First-principles data

- Cs4 Se9 Sn3 Sr1 (R3): r2SCAN bulk modulus B0 17 GPa
- Ba1 O8 Sr2 V2 (R-3m): r2SCAN bulk modulus B0 87 GPa
- Mn12Ge5 (I4/m): r2SCAN bulk modulus B0 73 GPa
- PrMg6Si2 (P4/mmm): r2SCAN bulk modulus B0 55 GPa
- ordered Mg0.8Zn0.2S (I-4m2): r2SCAN bulk modulus B0 63 GPa
- Cs3In2Br7 (I4/mmm): r2SCAN bulk modulus B0 19 GPa
- orthorhombic Y2W3O12 (Pbcn): r2SCAN+U bulk modulus B0 35 GPa
- Y3Mg2Ru (Cmmm): r2SCAN bulk modulus B0 56 GPa
- Hf1 In1 (P4/mmm): r2SCAN bulk modulus B0 107 GPa
- Cs3Sr2F7 (I4/mmm): r2SCAN bulk modulus B0 37 GPa
- KBiTe2 (R-3m): PBEsol bulk modulus B0 28 GPa
- Ag2 Cu7 (I4/mmm): r2SCAN bulk modulus B0 141 GPa
- Na1 Ni1 O6 Pt2 (C2/m): r2SCAN bulk modulus B0 65 GPa
- Fe3 P1 (I-4): r2SCAN bulk modulus B0 178 GPa [experiment: bulk modulus 159 GPa (tetragonal schreibersite, powder, 300 K, synchrotron X-ray diffraction in diamond anvil cell)]
- phenakite-type Li2MoO4: r2SCAN bulk modulus B0 47 GPa
- C2 O1 Zr4 (C2/m): r2SCAN bulk modulus B0 175 GPa